{"compound": "ordered Mg0.5Zn0.5TiO3", "space_group": "R3", "system": "-0.5% biaxial strain in the (0001) plane", "method": "PBE", "calculated E_gap [eV]": 3.25}
{"compound": "YRe2SiC", "space_group": "Cmcm", "system": "+2% biaxial strain in the (001) plane", "method": "PBE", "cell volume per atom [Å³/atom]": 16.0}
{"compound": "ordered Sn0.375Si0.125Ge0.5", "space_group": "Cm", "method": "PBEsol", "density of states within about 0.2 eV of the Fermi energy [states/eV per atom]": 0.116}
{"compound": "LaAgOSe", "space_group": "I41md", "system": "at 6 GPa", "method": "BLYP", "calculated minimum direct band gap [eV]": 1.270}
{"compound": "SnSi2O6", "space_group": "C222", "method": "LDA", "E_form [eV/atom]": -2.51}
{"compound": "MoGa7 intermetallic", "space_group": "Fm-3m", "method": "PET-OMat-S (machine-learned potential)", "polycrystalline shear modulus in the Voigt-Reuss-Hill approximation [GPa]": 7.13, "E_VRH [GPa]": 20.83, "C11 [GPa]": 120.5, "C12 [GPa]": 71.38, "C44 [GPa]": 2.03, "ν_VRH": 0.460}
{"compound": "Al5GaAs4Sb2", "space_group": "P1", "system": "-2% biaxial strain in the (100) plane", "method": "PBE", "remark": "doubtful", "effective mass of electrons [m_e]": 0.10}
{"compound": "Ga3P2As", "space_group": "P3m1", "system": "+4.5% shear strain between [11-20] and [0001]", "method": "PBEsol", "average distance from each atom to its closest neighbor [Å]": 2.364, "smallest first-neighbour distance of gallium [Å]": 2.352, "maximum first-shell Ga–neighbour separation r_max [Å]": 2.447}
{"compound": "GaAl2PAs2", "space_group": "P3m1", "system": "+2.25% biaxial strain in the (0001) plane", "method": "PBE", "strain energy Es [meV/atom]": 10.72, "half-trace of the in-plane stress tensor (compression negative) [GPa]": 3.291}
{"compound": "K5CsS6", "space_group": "Amm2", "method": "PBE", "cell volume per atom [Å³/atom]": 33.1}
{"compound": "tetragonal BaTiO3", "space_group": "P4mm", "system": "+1% uniaxial strain along [001]", "lab value": "unstrained BaTiO3 (tetragonal perovskite, P4mm): highest zone-centre phonon 520 cm⁻¹ (powder, 300 K, Raman spectroscopy)", "method": "PBEsol", "remark": "without LO-TO splitting", "maximum zone-center phonon frequency (no LO-TO splitting) [cm⁻¹]": 535}
{"compound": "chernovite (YAsO4)", "lab value": "volume 12.40 Å³/atom (diffraction)", "method": "MACE-MPA-0 (machine-learned potential)", "cell volume per atom [Å³/atom]": 13.7}